Calculated properties

Compound, Symmetry, System, Functional, Result, lab value
thorium monotelluride, Fm-3m, -, r2SCAN, enthalpy of formation -1.2 eV atom⁻¹, -
Rh3 Sn3 Th2 Zr1(102) slab, Amm2, -, RPBE, RPBE adsorption energy of N -1.27 eV, -
B2 C1 Co2 La1, I4/mmm, NSP calculation, r2SCAN, enthalpy of formation -0.3 eV atom⁻¹, -
Al1 Li1 O4 Ti1, P4_122, -, HSE06, calculated minimum direct energy gap 4.75 eV, -
ordered AgBr0.5Cl0.5, R-3m, -, "the study of doping limits (r2SCAN+rVV10, against HSE06's band edges)", p-type doping limit relative to the valence band maximum 0.22 eV; n-type doping limit below the CBM 0.83 eV; lesser of the p-type doping limit above E_V and the n-type doping limit below E_C 0.22 eV, -
BaOs2AsP, P4/mmm, "(001) surface, another cut", r2SCAN, E_surf 0.9 J/m^2, -
H2 O6 P2 Rb1 Sc1, P-3m1, -, DD-r2SCANH with spin-orbit coupling, calculated energy gap 9.0 eV, -
Ir2 Rb1 Sb2(001) slab, I4/mmm, differently terminated, r2SCAN, E_surf 0.4 J/m^2, -
Ge1 Hf1 Pd1, Pnma, -, r2SCAN+rVV10, mass per unit volume 11.93 g/cc; ΔE vs. competing phases -129 meV atom⁻¹; crystal binding energy relative to isolated atoms 5.95 eV atom⁻¹; DOS at the Fermi level 0.05 per eV per atom, -
wurtzite lanthanum mononitride, P6_3mc, -, r2SCAN, enthalpy of formation -1.5 eV atom⁻¹, "LaN (NaCl type, Fm-3m): formation enthalpy = -72 kcal/mol"
As4 K1 Th2 Zr1(0001) slab, R-3m, differently terminated, r2SCAN, E_surf 0.8 J/m^2, -
4H-SiC co-doped with Al (10^20.4 cm⁻³) and Ge (10^19.8 cm⁻³) and grown at 2200 °C with an anion share of 0.9, -, -, HSE06 defect energies in mass action, log10 of the hole concentration in cm⁻³ 19.55; supersaturation expressed as a chemical potential difference 0.112 eV, -
LiAcTe2, P3m1, -, r2SCAN+rVV10, mean atomic volume 37 Å³/atom, -
Ba1 Mg4 Sb4 Sr1, P-3m1, -, derived from a search for surface states (r2SCAN), "semi-local surface gap normalised to the bulk value, E_g,surf/E_g,bulk 100 %", -
Si in Al35Ga11B2N48 at −1.5% strain, -, -, "r2SCAN (Freysoldt)", (+/−) level depth -0.159 eV; photoionization energy 1.06 eV, -
fcc La, Fm-3m, -, PBE, mean atomic volume 37 Å³/atom, volume = 37.30 Å³/atom (diffraction)